Simulation summary

CdHgS5Zn3 (R3m)
functional: PBEsol
remark: without LO-TO splitting
ω_max(Γ): 338 cm⁻¹

MgHgSn2As3P (P1)
functional: r2SCAN
remark: without LO-TO splitting
ω_max(Γ): 343 cm⁻¹

Nb11Ru (Immm)
functional: SevenNet-0 (machine-learned potential)
remark: without LO-TO splitting
ω_max(Γ): 162 cm⁻¹

Be2Br6CsK (Cm), +1.5% isotropic strain within the (100) plane
functional: PBEsol
remark: without LO-TO splitting
ω_max(Γ): 539 cm⁻¹

monoclinic gadolinia
functional: PBEsol
remark: without LO-TO splitting
ω_max(Γ): 578 cm⁻¹
experiment: Gd2O3 (Ia-3): highest zone-centre phonon 569 cm⁻¹ (powder, Raman)

AlAsIn4P4 (Imm2), +3% isotropic strain within the (010) plane
functional: HSE06
remark: without LO-TO splitting
ω_max(Γ): 385 cm⁻¹

ZnTe (F-43m), at 2 GPa
functional: PBEsol
remark: without LO-TO splitting
ω_max(Γ): 193 cm⁻¹
experiment: ZnTe (F-43m) at ambient pressure: highest zone-centre phonon 176.8 cm⁻¹ (inelastic neutron scattering at room temperature)

Au5Nb (Cmmm), uniaxially strained by -2.4% along [001]
functional: PBEsol
remark: without LO-TO splitting
ω_max(Γ): 173 cm⁻¹

MoN2V (P-6)
functional: PET-MAD-S 1.6 (machine-learned potential)
remark: without LO-TO splitting
ω_max(Γ): 594 cm⁻¹

AsBi2Y3 (P-3m1), in the unit cell of Y3PBi2
functional: MACE-MPA-0 (machine-learned potential)
remark: without LO-TO splitting
ω_max(Γ): 175 cm⁻¹

NaLi2MoF6 (R-3), -1.5% uniaxial strain along [0001]
functional: r2SCAN
remark: without LO-TO splitting
ω_max(Γ): 536 cm⁻¹

L10 AuCu (P4/mmm), +2% uniaxial strain along [110]
functional: PBEsol
remark: without LO-TO splitting
ω_max(Γ): 203 cm⁻¹

O2P2S3Sr2 (C2/m)
functional: MACE-MPA-0 (machine-learned potential)
remark: without LO-TO splitting
ω_max(Γ): 869 cm⁻¹

BrF4I3Rb4 (Amm2)
functional: r2SCAN
remark: without LO-TO splitting
ω_max(Γ): 266 cm⁻¹

NbPtRu2 (P4/mmm)
functional: HSE06
remark: without LO-TO splitting
ω_max(Γ): 219 cm⁻¹

In2Al2PAs3 (R3m), +3.38% shear strain between [1-100] and [11-20]
functional: HSE06
remark: without LO-TO splitting
ω_max(Γ): 376 cm⁻¹

rocksalt aluminum nitride
functional: r2SCAN
remark: without LO-TO splitting
ω_max(Γ): 467 cm⁻¹
experiment: AlN (F-43m): highest zone-centre phonon 646 cm⁻¹ (film, infrared spectroscopic ellipsometry)

AgGa2LiTe4 (I-4)
functional: Hartree-Fock
remark: without LO-TO splitting
ω_max(Γ): 260 cm⁻¹

HfCuGe (P63mc), on the lattice of HfCuSn
functional: PET-OMat-S (machine-learned potential)
remark: without LO-TO splitting
ω_max(Γ): 160 cm⁻¹

Si2SnGe (Cc)
functional: GFN1-xTB (tight binding)
remark: without LO-TO splitting
ω_max(Γ): 476 cm⁻¹

CuIrPt2 (Pmmm)
functional: HSE06
remark: without LO-TO splitting
ω_max(Γ): 204 cm⁻¹

FH4K5 (R-3m), under +2.4% shear between [0001] and [11-20]
functional: PBEsol
remark: without LO-TO splitting
ω_max(Γ): 790 cm⁻¹

AlAs2In3Sb2 (Pmm2), uniaxially strained by +2% along [010]
functional: r2SCAN
remark: without LO-TO splitting
ω_max(Γ): 319 cm⁻¹

Hf2N4Ta3 (P-3m1)
functional: PBEsol
remark: without LO-TO splitting
ω_max(Γ): 566 cm⁻¹

PbSnTe2 (R3m), uniaxially strained by +2.4% along [1-100]
functional: HSE06
remark: without LO-TO splitting
ω_max(Γ): 137 cm⁻¹
experiment: unstrained Pb0.5Sn0.5Te (alloy, cubic rocksalt, Fm-3m): highest zone-centre phonon 29.04 cm⁻¹ (5 K, inelastic neutron scattering)

Mg7Si4Zn (P-43m)
functional: PBEsol
remark: without LO-TO splitting
ω_max(Γ): 326 cm⁻¹

bismuth sulfobromide (P2_1/m), +0.8% isotropic strain within the (100) plane
functional: MACE-MPA-0+D3(BJ) (machine-learned potential)
remark: without LO-TO splitting
ω_max(Γ): 272 cm⁻¹
experiment: unstrained BiSBr (Pnma): highest zone-centre phonon 286.7 cm⁻¹ (Raman spectroscopy)

Zr2CuP (Amm2)
functional: HSE06
remark: without LO-TO splitting
ω_max(Γ): 350 cm⁻¹

Ge2MnSe4 (R-3m), at 1 gigapascals
functional: rVV10
remark: without LO-TO splitting
ω_max(Γ): 259 cm⁻¹

GeSc4Se2Te (P2/m)
functional: MACE-MPA-0 (machine-learned potential)
remark: without LO-TO splitting
ω_max(Γ): 228 cm⁻¹

BaF6Pb2 (Immm), at 5 gigapascals
functional: PBEsol
remark: without LO-TO splitting
ω_max(Γ): 337 cm⁻¹

Ag2SnTe4Zn (I-4), +2.25% (001) biaxial strain, out-of-plane dimension fixed
functional: PET-OMat-S (machine-learned potential)
remark: without LO-TO splitting
ω_max(Γ): 159 cm⁻¹